Li₆ZnCl₈ (#225)
functional: PBE
calculated widest gap in the density of states around EF: 4.607 eV
calculated E_LUMO − E_HOMO: 4.607 eV

ZrTiS₄ (#164), neutral Zr antisite on the Ti site, 24-atom cell
functional: HSE06
calculated widest gap in the density of states around EF: 0.803 eV
calculated E_LUMO − E_HOMO: 0.803 eV

Mo₄S₄SeTe₃ (#6), neutral Se antisite on the Te site (site 3 of 3), 24-atom cell
functional: PBE0
calculated widest gap in the density of states around EF: 1.978 eV
calculated E_LUMO − E_HOMO: 1.978 eV

Al₃GaP₄ (#215), neutral vacancy on the P sublattice, 32-atom cell
functional: PBE+D4
calculated widest gap in the density of states around EF: 1.087 eV
calculated E_LUMO − E_HOMO: 0.000 eV

ceria (cerium(IV) oxide) (#225)
functional: HSE06
calculated widest gap in the density of states around EF: 3.643 eV
calculated E_LUMO − E_HOMO: 3.643 eV
experimental value: band gap = 3.2 eV (bulk)

CdGa₂GeN₄ (#82), under +1.5% of biaxial strain in the (001) plane
functional: LDA
calculated widest gap in the density of states around EF: 0.955 eV
calculated E_LUMO − E_HOMO: 0.955 eV

Ga₅BAs₆ (#25)
functional: HSE06@PBE
calculated widest gap in the density of states around EF: 1.284 eV
calculated E_LUMO − E_HOMO: 1.284 eV

sillimanite (Al2SiO5) (Pnma), neutral Si vacancy, 32-atom cell
functional: PBE
calculated widest gap in the density of states around EF: 3.740 eV
calculated E_LUMO − E_HOMO: 0.205 eV
experimental value: undoped Al2SiO5 (Pnma): band gap = 9.1 eV (single crystal, XPS valence edge plus core-level electron energy loss onset)

MgPb₃O₄ (#99), neutral vacancy on the Pb sublattice (site 1 of 3), 32-atom cell
functional: HSE06
calculated widest gap in the density of states around EF: 2.271 eV
calculated E_LUMO − E_HOMO: 0.000 eV

Mo2SSe3 (P3m1), neutral Se-on-S antisite, 24-atom cell
functional: LDA
calculated widest gap in the density of states around EF: 0.630 eV
calculated E_LUMO − E_HOMO: 0.630 eV

Sn₄S₇Se (#160), neutral S antisite on the Sn site (next to 5 S and 1 Se), 24-atom cell
functional: HSE06@PBE
calculated widest gap in the density of states around EF: 1.457 eV
calculated E_LUMO − E_HOMO: 1.457 eV

InGaAlP₃ (#156), neutral In antisite on the Al site, 24-atom cell
functional: PBEsol
calculated widest gap in the density of states around EF: 1.052 eV
calculated E_LUMO − E_HOMO: 1.052 eV

tungsten sulfide selenide (WSeS), freestanding sheet
functional: LAK
calculated widest gap in the density of states around EF: 1.763 eV
calculated E_LUMO − E_HOMO: 1.763 eV

MnBr2, sheet
functional: HSE06
calculated widest gap in the density of states around EF: 4.087 eV
calculated E_LUMO − E_HOMO: 4.087 eV
maximum spin magnetic moment on a single atom: 4.572 Bohr magnetons

LaSi₂TaO₈ (#119)
functional: HSE06@PBE
calculated widest gap in the density of states around EF: 4.899 eV
calculated E_LUMO − E_HOMO: 4.899 eV

HfGeSi₄N₈ (#82), neutral O interstitial, 28-atom cell
functional: HSE06@PBE
calculated widest gap in the density of states around EF: 3.966 eV
calculated E_LUMO − E_HOMO: 3.966 eV